Computed values

At the AM05 level, Cd$_{2}$ZnHgS$_{2}$Se$_{2}$ in P3m1 (m/n superlattice, m = 3, n = 3) shows a volume of 25.9 Å³/atom. According to PBE, ordered K$_{0.5}$Na$_{0.5}$Au in P4/mmm has a volume of 26.9 Å³/atom. According to PBE, Hf2Mo2CN3 in P3m1 has a volume of 11.2 Å³/atom. According to r2SCAN, calcium bromide chloride in F$\bar{4}$3m (m/n superlattice, m = 1, n = 1) has a volume of 27.7 Å³/atom. According to CHGNet 0.3.0 (machine-learned potential), rock-salt barium telluride in Fm$\bar{3}$m has a volume of 46.4 Å³/atom. Experimentally, it has a volume of 42.62 Å³/atom (diffraction). At the PET-OMAD-S (machine-learned potential) level, Na$_{2}$AuAs in Cmcm shows a volume of 22.2 Å³/atom. According to PBE, ordered Zr$_{0.5}$Hf$_{0.5}$Ge in Pmmm has a volume of 19.2 Å³/atom. According to CHGNet 0.3.0 (machine-learned potential), L12 Ni$_{3}$Ge has a volume of 11.4 Å³/atom. At the r2SCAN level, ordered Al$_{0.5}$Ga$_{0.5}$Sb in P3m1 (m/n superlattice, m = 1, n = 1) shows a volume of 29.2 Å³/atom. According to PBE+D3(BJ), PtPdTe2Se2 in Pm has a volume of 21.5 Å³/atom. At the SevenNet-0 (machine-learned potential) level, WMoRu6 in P-6m2 shows a volume of 14.4 Å³/atom. According to r2SCAN, ordered LaBr$_{1.5}$Cl$_{1.5}$ in P$\bar{3}$ (m/n superlattice, m = 2, n = 2) has a volume of 29.3 Å³/atom.